formula; space group; functional; remark; formation enthalpy [eV atom⁻¹]; measured
RbNa2AgS2; #58; SevenNet-l3i5 (machine-learned potential); doubtful: it relaxed to a cell whose proportions differ from the given one's by over 8%; -0.86; -
TaIrCoAl; #99; MS-B86bl; -; -0.61; -
ordered Cs0.5K0.5S; #44; r2SCAN; -; -1.09; -
chalcopyrite copper gallium diselenide; -; HSE06; -; -0.64; formation enthalpy = -316.6 kJ/mol
CsCu4P3; R-3m; optB86b-vdW; -; -0.11; -
SrZnCdF6; P312; WC; -; -2.90; -
IrRh3; Pm-3m; BLYP; doubtful: it includes the strain energy of another functional's geometry; 0.06; -
IrGe; Pnma; MS-B86bl; doubtful: it includes the strain energy of another functional's geometry; -0.33; formation enthalpy = -66.21 kJ/mol (direct synthesis calorimetry)
Ca2PdAu; Fm-3m; OFR2; -; -0.68; -
AuTaF6; #132; SevenNet-0 (machine-learned potential); -; -2.43; -
CuAgHgSnS4; #82; PET-MAD-S 1.6 (machine-learned potential); -; -0.37; -
AgCuAl2Se4; #121; HSE06; -; -0.76; -
VCu3; #225; BLYP; -; 0.17; -
PdPtSi; #216; BLYP; -; -0.53; -
Ag3InSb2; I4/mmm; TM; -; 0.17; -
IrNiSn4; #166; HSE06; -; -0.28; -
Li3LuBr6; #146; r2SCAN; -; -1.98; -
Li2TlAsTe4; I-42m; LDA; doubtful: it relaxed to a cell whose proportions differ from the given one's by over 8%; -0.34; -
ScRuRhGa; #216; PET-OMat-S (machine-learned potential); -; -0.69; -
Sn2Si5C; #35; HSE06; doubtful: it includes the strain energy of another functional's geometry; 0.38; -
ordered SrTe0.25Se0.75; #166; r2SCAN; -; -2.28; -
Ca2PdPtGe6; Amm2; PET-OMat-S (machine-learned potential); -; -0.54; -
BeZn5Se6; #156; PET-MAD-S 1.6 (machine-learned potential); -; -0.86; -
Pd2AuIn4; #12; LDA; doubtful: it includes the strain energy of another functional's geometry; -0.38; -
CdHg4Se3Te2; #8; SG4; -; -0.20; -
Mg2ScPd3; #123; PET-OMAD-S (machine-learned potential); -; -0.78; -
BaAg2SiS4; #121; r2SCAN; -; -1.09; -
CaSiN2; I-42d; PET-MAD-S 1.6 (machine-learned potential); -; -1.45; -
MgY2HfO6; #148; HSE06; -; -3.51; -
Zn2Sn2Bi2PAs; #1; r2SCAN; -; -0.08; -
Ge3S2Se; #15; PBEsol; -; -0.26; -
Sn2Cd3SSe4; #160; LDA; doubtful: it includes the strain energy of another functional's geometry; -0.48; -